Computed values

* Ti2CP (P63/mmc): MACE-MPA-0 (machine-learned potential) volume per atom 12.5 Å^3/atom
* SrSbBiO6 (P312), -1.5% uniaxial strain along [11-20]: PET-OMat-S (machine-learned potential) volume per atom 15.8 Å^3/atom
* Hg5SSeTe3 (Cm): TPSS (remark: doubtful: it includes the strain energy of another functional's geometry) ΔEf -0.11 eV/atom
* CdHg3Te4 (I-42m): DFT (LDA) (remark: without LO-TO splitting) highest optical phonon frequency at Γ 158 cm-1
* Tl2CdZnF6 (P4/mmm), +1.2% biaxial strain in the (001) plane: DFT (PBEsol) (remark: without LO-TO splitting) highest optical phonon frequency at Γ 468 cm-1
* ordered Hf0.5Zr0.5Rh3 (P4/mmm), on the lattice of HfNbRh6: r2SCAN+SOC DOS within ~0.2 eV of EF 0.762 states/eV per atom
* HfTiMo6 (Cmmm): MACE-MPA-0 (machine-learned potential) (remark: without LO-TO splitting) highest optical phonon frequency at Γ 254 cm-1
* Rb2LiBi (Cmcm): hybrid DFT (HSE06) effective mass of electrons 0.13 m₀
* Ba2AuSb (Amm2): hybrid DFT (HSE06) (remark: doubtful: it includes the strain energy of another functional's geometry) total-energy difference E − E_Fm-3m 60.96 meV/atom
* Mg2Ga3AlO8 (R3m), -0.75% biaxial strain in the (0001) plane: DFT (r2SCAN) (remark: without LO-TO splitting) highest optical phonon frequency at Γ 746 cm-1
* Ca2Rh2Ag (Immm): DFT (PBEsol) (remark: without LO-TO splitting) highest optical phonon frequency at Γ 233 cm-1
* Mg2CdZnO4 (R3m): DFT (PBEsol) c13 97.92 GPa, c33 300.9 GPa, c44 68.33 GPa, Voigt-Reuss-Hill Poisson ratio ν_VRH 0.291, longitudinal acoustic velocity (polycrystalline average) 6.702 km s⁻¹, shear sound speed (polycrystalline) 3.640 km s⁻¹
* La2Y2O4TeSe (Amm2): TM ΔEf -3.13 eV/atom
* Ca2GaSn (Amm2): DFT (PBEsol) volume per atom 27.5 Å^3/atom
* InYScAl (F-43m): hybrid DFT (HSE06) ΔEf -0.47 eV/atom
* YAg4In (F-43m): SCAN+rVV10 theoretical energy gap 0.00 eV
* TiNb2Al9 (Fmmm), at 7.5 GPa: DFT (PBEsol) DOS within ~0.4 eV of EF 0.274 states/eV per atom
* Rh4Co (C2/m): PBEsol+SOC magnetic moment per atom 0.37 μ_B/atom
* YTeH (C2/m): r2SCAN+rVV10 (remark: doubtful) effective mass of electrons 1.39 m₀
* LaAlO3 (Imma): DFT (PBEsol) isotropic shear modulus μ (Hill approximation) 97.95 GPa, VRH Young's modulus 251.9 GPa, Voigt-Reuss-Hill Poisson ratio ν_VRH 0.286, longitudinal acoustic velocity (polycrystalline average) 7.046 km s⁻¹, shear sound speed (polycrystalline) 3.857 km s⁻¹
* RbMgAsCl6 (P312): DFT (PBEsol) c33 18.25 GPa, c44 6.91 GPa, Voigt-Reuss-Hill Poisson ratio ν_VRH 0.314, longitudinal acoustic velocity (polycrystalline average) 3.308 km s⁻¹, shear sound speed (polycrystalline) 1.722 km s⁻¹, θD^el 185.9 K
* rock-salt InTe: DFT (r2SCAN) volume per atom 30.2 Å^3/atom [measured: volume 29.22 Å³/atom (diffraction)]
* FeMn4 (I4/m), at 12 GPa: hybrid DFT (HSE06) magnetic moment per atom 0.00 μ_B/atom
* Ni2Cu3 (P-3m1): hybrid DFT (HSE06) DOS within ~0.2 eV of EF 0.413 states/eV per atom
* Ti2LiAl3 (Cmmm): PET-OMat-S (machine-learned potential) frequency of the lowest Γ-point optical mode (negative values denote imaginary frequencies) 183.0 cm-1
* NaCl-type MgSe: DFT (r2SCAN) unit-cell parameter a 5.472 angstrom, calculated density 4.186 g cm⁻³, average nearest-neighbor distance ⟨dNN⟩ 2.736 angstrom, shortest Se–neighbor distance in the first coordination shell 2.736 angstrom, maximum first-shell Se–neighbour separation r_max 2.736 angstrom [measured: a = 5.46 Å (rock salt, 300 K, X-ray diffraction), density 4.2 g/cm³ (rock salt)]
* WIr (Cmmm): MS0 volume per atom 14.7 Å^3/atom [measured: WIr (Pmma): volume 14.78 Å³/atom (diffraction)]
* PbB2SiO6 (R-3): hybrid DFT (HSE06) incompressibility 144 GPa
* KMgPCl6 (P312), +2.4% biaxial strain in the (10-10) plane: hybrid DFT (HSE06) theoretical energy gap 4.11 eV
* TiNiCuAl (F-43m): optB86b-vdW frequency of the lowest Γ-point optical mode (negative values denote imaginary frequencies) 134.4 cm-1
* EuSc2O4I (P4/mmm): MACE-MPA-0 (machine-learned potential) frequency of the lowest Γ-point optical mode (negative values denote imaginary frequencies) -51.82 cm-1
* Mg4RhPd2Au (R-3m): DFT (PBEsol) volume per atom 15.6 Å^3/atom